First-principles data

* TiPdSi (Pnma): MACE-MPA-0 (machine-learned potential) bulk modulus K 162 GPa
* orthorhombic Mn2Fe3Pt2Co (Pmm2): HISS (remark: doubtful: the cell isn't fully relaxed) calculated E_g 0.00 eV
* Co9InSn2 (P4/mmm): DFT (PBEsol) calculated density 9.789 g/cm^3, mean nearest-neighbour (NN) spacing 2.600 Å, a 3.681 Å, lattice parameter c 11.05 Å, mean distance between the cobalt site and the 12 closest atoms 2.603 Å
* orthorhombic YMn2B6 (Immm): DFT (r2SCAN) a 3.102 Å, lattice constant b 6.418 Å, lattice parameter c 8.229 Å, calculated density 5.346 g/cm^3, mean nearest-neighbour (NN) spacing 1.922 Å
* trigonal ordered PtSe1.6Te0.4 (P3m1): r2SCAN+rVV10 ΔE_f -0.43 eV atom⁻¹
* monoclinic C2H6Zn (P2_1/c), at 2 GPa: rVV10 mean atomic volume 8.4 A^3/atom [experimental value: C2H6Zn (P21/c) at ambient pressure: volume = 10.61 Å³/atom (150 K, diffraction)]
* rhombohedral Fe3Ni2 (R-3m): DFT (PBEsol) (remark: doubtful) ΔE_f 0.04 eV atom⁻¹
* orthorhombic Ca3Ti2O7 (Imm2): r2SCAN-L electron effective mass 1.22 m0
* monoclinic RhSn (C2/m): TPSS (remark: doubtful: it includes the strain energy of another functional's geometry) ΔE_f -0.49 eV atom⁻¹
* tetragonal Hf2CrPt (P4/mmm): r2SCAN+rVV10 DOS within ~0.2 eV of E_F 0.667 states/eV per atom, Fermi-surface average of v_F 4.097 10⁵ m/s, spin polarisation of the electronic states near the Fermi level -51.12 %, largest on-site spin moment 1.308 μ_B
* orthorhombic VFeNi4 (Cmmm): r2SCAN-L (remark: doubtful) DOS within ~0.4 eV of E_F 0.995 states/eV per atom, largest on-site spin moment 2.090 μ_B
* Ti7Mn2 (C2/m): DFT (PBEsol) ΔE_f -0.15 eV atom⁻¹
* hexagonal PtMo2Se2Te4 (P-6m2), +2% biaxial strain in the (0001) plane: r2SCAN+rVV10 DOS within ~0.2 eV of E_F 0.349 states/eV per atom, E_strain 7.487 meV/atom, ⟨σ_∥⟩ (tension positive) 2.423 GPa
* tetragonal Ta2WGe2 (P4/mbm), -3% biaxial strain in the (001) plane: LDA (VWN) DOS within ~0.2 eV of E_F 0.560 states/eV per atom
* monoclinic Rh3ReAs4 (Pm): vdW-DF-C09 DOS within ~0.2 eV of E_F 0.540 states/eV per atom
* rhombohedral Hf5C4O (R-3m), -3% uniaxial strain along [11-20], other dimensions held: hybrid DFT (HSE06) DOS within ~0.2 eV of E_F 0.232 states/eV per atom